Computed values

In experiments on Mg3Nb6O11 (P-3m1), the volume is 11.80 Å³/atom (diffraction). r²SCAN gives Mg3Nb6O11 [P-3m1] a volume per atom of 11.8 A^3/atom. r²SCAN+rVV10 gives HfZr2N4 [Cmc2_1, #36] (no spin) a ΔHf of -1.85 eV atom⁻¹. r²SCANh gives B3 MgS a calculated energy band gap of 4.73 eV. r²SCANh, of the electrons alone, at long wavelengths predicts that LiCaGaN2 [P2_1/c, #14] has a linear birefringence of 0.069 and a refractive index (RI) of 2.271. r²SCAN+rVV10, with independent particles gives Er2NiIn2Sn4 [Cmmm, #65] a film k at 365 nm of 3.21 and a film n at 365 nm of 2.22. r²SCAN+rVV10 gives Ba3CeSe7 [Imm2, #44] a lattice thermal conductivity κa at 300 K from r2SCAN BTE calculations of 1.65 W/mK, a lattice thermal conductivity along the b axis at 300 K (BTE, r2SCAN) of 1.30 W/mK, a phonon thermal conductivity along the c axis at 300 K from r2SCAN Boltzmann transport calculations of 1.13 W/mK, a phonon mean free path at 50% cumulative lattice thermal conductivity at 300 K (BTE, r2SCAN) of 20.8 nm, a κL (avg., isotopically pure, 300 K, r2SCAN-BTE) of 1.37 W/mK and a fractional four-phonon contribution to the inverse lifetime of heat-carrying phonons at 300 K from Boltzmann transport theory at the r2SCAN level of 7.7 %. r²SCAN predicts that SrRhBi [Pnma, #62] has a theoretical density of 8.79 g/cm³, an energy relative to competing phases of 73 meV/atom, a cohesive energy (E_coh) of 3.77 eV atom⁻¹ and a density of states at the Fermi level of 0.58 per eV per atom. r²SCAN+U gives double perovskite Ca2MnWO6 a volume per atom of 12.0 A^3/atom.